| crystal | space group | case | functional | remark | result | measured |
|---|---|---|---|---|---|---|
| Sc3CuPt | P2/m | - | optB88-vdW | doubtful: it includes the strain energy of another functional's geometry | ΔE_f -0.62 eV/atom | - |
| intermetallic V3Pd2Pt | P4/mmm | uniaxial strain ∥ [110]: +0.8% | HSE06 | - | volume 13.8 Å³ per atom | - |
| Ru5Ni2Si2Ge2 | P3m1 | - | MACE-MPA-0 (machine-learned potential) | - | volume 13.7 Å³ per atom | - |
| Ba2C3 | Pnnm | - | r2SCAN | - | volume 23.4 Å³ per atom | - |
| HfPtTe4 (hafnium platinum telluride) | P1 | - | r2SCAN+D3(BJ) | - | density of states within about 0.4 eV of the Fermi energy 0.202 states/eV per atom | - |
| In3Ga4AlP8 (indium gallium aluminum phosphide) | Pm | under +4.5% shear between [100] and [010] | HSE06@PBE | - | theoretical min. direct gap 1.707 eV | - |
| ScPtNS | P4/mmm | - | PBEsol | - | lowest optical-branch frequency at the BZ center (negative for an imaginary mode) -117.5 1/cm; refractive index at a wavelength of 589 nm 1.910; refractive index at a wavelength of 193 nm 1.921; optical extinction coefficient at a wavelength of 193 nm 1.746 | - |
| YNiIn | P63/mmc | - | PET-OMat-S (machine-learned potential) | - | bulk elastic modulus 75 GPa | - |
| CsICl6 | R-3 | - | HSE06+BSE | - | median photon energy hν for optical transitions 7.248 eV | - |
| double perovskite LiLa2TaO6 | - | - | r2SCAN+D3(BJ)-ATM | - | static dielectric constant ε_0 29.3 | - |
| intermetallic V5Ru3 | P4/mmm | +2.25% isotropic strain within the (001) plane | r2SCAN | - | out-of-plane strain ε_⊥ for the (001) orientation -1.654 % | - |
| intermetallic TaHg3 | P-6m2 | - | PBEsol | - | elastic stiffness coefficient c13 83.48 GPa; elastic stiffness coefficient c33 162.9 GPa; elastic stiffness coefficient c44 31.97 GPa; ν_H 0.370; longitudinal sound velocity v_l (polycrystalline) 3.074 km s⁻¹; transverse acoustic velocity v_T in polycrystalline form 1.396 km s⁻¹ | - |
| Rb2PbSb2 (rubidium lead antimonide) | Ibam | - | HSE06 | - | bulk elastic modulus 14 GPa | - |
| Na3VTe4 | R3m | at 3 GPa | HSE06 | - | theoretical energy band gap 0.68 eV | - |
| Ti3SnO (titanium tin oxide) | Pm-3m | - | AM05 | - | density of states within about 0.2 eV of the Fermi energy 1.349 states/eV per atom; spin polarization around the Fermi energy 4.72 %; largest single-site spin moment (m_max) 0.462 Bohr magnetons | - |
| C14H8S2 | P21/c | - | r2SCAN+D3(BJ) | - | G_Hill 5.03 GPa; Hill Young's modulus E_H 13.22 GPa; ν_H 0.315 | - |
| FeVSb2O8F2 | P-1 | - | PET-OMat-S (machine-learned potential) | - | volume 13.5 Å³ per atom | - |
| K3NaNb4O12 (potassium sodium niobium oxide) | Im-3m | -3.6% (111) biaxial strain, out-of-plane dimension fixed | r2SCAN | - | nearest-neighbor distance averaged over all atoms 2.098 Å; shortest Nb–X distance (X in the first shell) 1.944 Å; first-shell Nb bond distance (max.) 1.945 Å | - |
| lead metaniobate | Pmma | - | HSE06 | - | theoretical min. direct gap 3.653 eV | - |
| Ni6Pd2Sn3Sb (nickel palladium tin antimonide) | Pmm2 | +1% [001] uniaxial strain, lateral dimensions fixed | r2SCAN+rVV10 | - | density of states within about 0.4 eV of the Fermi energy 0.619 states/eV per atom; E(ε) − E(0) 1.147 meV/atom; σ (uniaxial, tension positive) 2.195 GPa | - |
| Sn4Si7C | Pm | -1% isotropic strain within the (010) plane | PET-OMAD-S (machine-learned potential) | - | E(ε) − E(0) 1.841 meV/atom; mean in-plane stress σ_∥ (positive = tensile) -1.350 GPa | - |
| C4H6Se2 | Fdd2 | - | HSE06+D3(BJ) | - | theoretical min. direct gap 4.120 eV | - |
| WSi4C5 | R3m | - | PBEsol | - | theoretical density 5.464 g/cm3; nearest-neighbor distance averaged over all atoms 1.899 Å; lattice parameter a 3.086 Å; lattice parameter c 39.38 Å; mean distance d_avg of the 4 nearest atoms from the W site 2.041 Å | - |
| Na3WO4 (sodium tungsten oxide) | I-42m | - | r2SCAN | - | volume 14.9 Å³ per atom | - |
| CO2 | Cmce | - | rev-vdW-DF2 | - | volume 14.2 Å³ per atom | CO2 (Pa-3): volume = 14.82 Å³/atom (150 K, diffraction) |
| ZnIn2SnSb4 (zinc indium tin antimonide) | Pmm2 | - | PBEsol | - | volume 32.9 Å³ per atom | - |
| Y3Si (yttrium silicide) | R-3m | - | WC | - | density of states within about 0.2 eV of the Fermi energy 1.736 states/eV per atom; average Fermi velocity 1.992 10⁵ m/s | - |
| CaFeNiSi2 (calcium iron nickel silicide) | I-4m2 | - | HSE06 | - | theoretical energy band gap 0.00 eV | - |
| C3H5NS2 | P-1 | at 1.5 GPa | r2SCAN+D3(BJ) | - | volume 10.0 Å³ per atom | C3H5NS2 (P-1) at ambient pressure: volume = 11.34 Å³/atom (120 K, diffraction) |
| V5RuGe2 (vanadium ruthenium germanide) | P-4m2 | uniaxial strain ∥ [100]: -0.8% | r2SCAN | - | lattice parameter c 4.765 Å; theoretical density 7.928 g/cm3; nearest-neighbor distance averaged over all atoms 2.416 Å; shortest Ge–X distance (X in the first shell) 2.605 Å; first-shell Ge bond distance (max.) 2.696 Å; average transverse strain 0.192 % | - |
| intermetallic TaCo4Al3 | I4/mmm | - | EAM (force field) | without LO-TO splitting | highest-frequency Γ mode without LO–TO splitting 296 1/cm | - |
| CdMnSi (cadmium manganese silicide) | P4/nmm | keeping the MgMnSi lattice | rVV10 | - | net magnetization 0.55 μB per atom | - |